Computed values

At the SevenNet-0 (machine-learned potential) level, Ti3Sr2BaO9 in P-3m1 shows an elastic constant C44 of 95.92 GPa, a Poisson's ratio (Hill average) of 0.250, a longitudinal speed of sound in a polycrystal of 7.465 km/s, a transverse speed of sound in a polycrystal of 4.308 km/s and an elastic Debye temperature of 612.5 K.
According to MACE-MPA-0 (machine-learned potential), cadmoselite (cadmium selenide) has an elastic constant C44 of 11.23 GPa. When it is measured, the C44 is 13.2 GPa (at room temperature, on a single crystal).
According to PET-OMat-S (machine-learned potential), CoNi2Al in R3m has an elastic constant C44 of 73.07 GPa, a Poisson's ratio (Hill average) of 0.299, a longitudinal speed of sound in a polycrystal of 6.012 km/s, a transverse speed of sound in a polycrystal of 3.220 km/s and an elastic Debye temperature of 473.9 K.
According to PET-OMat-S (machine-learned potential), AgInSn in P3m1 has an elastic constant C44 of 12.66 GPa, a Poisson's ratio (Hill average) of 0.353, a longitudinal speed of sound in a polycrystal of 2.849 km/s, a transverse speed of sound in a polycrystal of 1.357 km/s and an elastic Debye temperature of 157.3 K.
According to LDA, Ag3Hg in Pm-3m has an elastic constant C44 of 46.53 GPa, a Poisson's ratio (Hill average) of 0.390, a longitudinal speed of sound in a polycrystal of 3.628 km/s, a transverse speed of sound in a polycrystal of 1.544 km/s and an elastic Debye temperature of 202.0 K.
At the PET-OMat-S (machine-learned potential) level, SmNaS2 in P4/mmm shows an elastic constant C44 of 21.78 GPa, a Poisson's ratio (Hill average) of 0.266, a longitudinal speed of sound in a polycrystal of 4.957 km/s, a transverse speed of sound in a polycrystal of 2.800 km/s and an elastic Debye temperature of 325.8 K.
According to SevenNet-l3i5 (machine-learned potential), SrHfI2 in P-3m1 has an elastic constant C44 of 29.12 GPa, a Poisson's ratio (Hill average) of 0.267, a longitudinal speed of sound in a polycrystal of 3.297 km/s, a transverse speed of sound in a polycrystal of 1.858 km/s and an elastic Debye temperature of 199.1 K.
At the SevenNet-l3i5 (machine-learned potential) level, BiRbO2 in R-3m shows an elastic constant C44 of 22.98 GPa, a Poisson's ratio (Hill average) of 0.291, a longitudinal speed of sound in a polycrystal of 3.874 km/s, a transverse speed of sound in a polycrystal of 2.102 km/s and an elastic Debye temperature of 260.5 K.